{"compound": "monoclinic MnS6F2", "space_group": "C2/m", "system": "opposite spins on successive (110) layers", "method": "HSE06", "largest spin moment on one atom [μB]": 4.244}
{"compound": "monoclinic Sc5Ni", "space_group": "C2/m", "method": "HSE06", "remark": "doubtful: it includes the strain energy of another functional's geometry", "formation energy [eV/atom]": -0.14}
{"compound": "tetragonal MgBi2O6", "space_group": "P42/mnm", "system": "(001) plane strained biaxially by -1%", "method": "r²SCANh", "calculated band gap [eV]": 0.84, "expt.": "unstrained MgBi2O6 (P42/mnm): band gap 1.8 eV (powder, optical band gap)"}
{"compound": "HfZrTiSe6", "space_group": "Cm", "system": "-1% uniaxial strain along [100]", "method": "r²SCAN+D3(BJ)", "calculated band gap [eV]": 0.18}
{"compound": "tetragonal Ba4Ir4Ga2SiGe", "space_group": "I4mm", "method": "PET-OMat-S (machine-learned potential)", "shear modulus (Hill average) [GPa]": 33.12, "Young's modulus (Hill average) [GPa]": 80.98, "elastic constant C11 [GPa]": 120.7, "elastic constant C12 [GPa]": 30.66, "elastic constant C13 [GPa]": 25.51, "elastic constant C33 [GPa]": 59.38}
{"compound": "monoclinic MnWCo3", "space_group": "Cc", "system": "lattice fixed to that of TaWCo3", "method": "r²SCAN", "density of states within about 0.2 eV of the Fermi level [states/eV per atom]": 1.019, "spin polarisation near the Fermi level [%]": -32.94, "largest spin moment on one atom [μB]": 3.636}
{"compound": "trigonal FePb2C6P6", "space_group": "P-3", "method": "MN15-L", "calculated band gap [eV]": 1.16}
{"compound": "tetragonal PdNiGe", "space_group": "P4/nmm", "method": "r²SCAN", "volume [Å³/atom]": 13.5}
{"compound": "monoclinic Bi2YS4Cl", "space_group": "C2/m", "system": "at p = 1.5 GPa", "method": "r²SCAN", "volume [Å³/atom]": 23.9}
{"compound": "hexagonal Cu6In2BiSb", "space_group": "P-6m2", "method": "PBEsol", "density of states within about 0.2 eV of the Fermi level [states/eV per atom]": 0.421}
{"compound": "elpasolite Cs2AgBiBr6", "method": "SCAN", "calculated smallest direct gap [eV]": 2.513, "expt.": "Cs2AgBiBr6 (Fm-3m): smallest direct gap 2.5 eV (film, optical absorption)"}
{"compound": "monoclinic Sr4Ca2SnGeSe8", "space_group": "C2/m", "system": "+2.4% [001]/[010] shear strain", "method": "r²SCAN", "remark": "doubtful", "electron effective mass [m_e]": 0.32}
{"compound": "MgMnRu2", "space_group": "R-3m", "system": "+3% biaxial strain in the (0001) plane, other dimensions held", "method": "r²SCAN", "density of states within about 0.4 eV of the Fermi level [states/eV per atom]": 1.074, "largest spin moment on one atom [μB]": 3.391, "energy relative to the unstrained cell [meV/atom]": 28.70, "mean in-plane stress, positive in tension [GPa]": 10.16}
{"compound": "orthorhombic SrNb2O6", "space_group": "Pbcn", "method": "r²SCAN", "formation energy [eV/atom]": -3.17}
{"compound": "monoclinic CoNiCu4Al4", "space_group": "Cm", "system": "ε_[001] = -0.5%, uniaxial", "method": "r²SCAN", "density of states within about 0.2 eV of the Fermi level [states/eV per atom]": 0.515, "energy relative to the unstrained cell [meV/atom]": 0.174, "uniaxial stress, positive in tension [GPa]": -0.682}
{"compound": "rhombohedral Ir3Zn4", "space_group": "R-3m", "method": "OFR2", "volume [Å³/atom]": 14.7}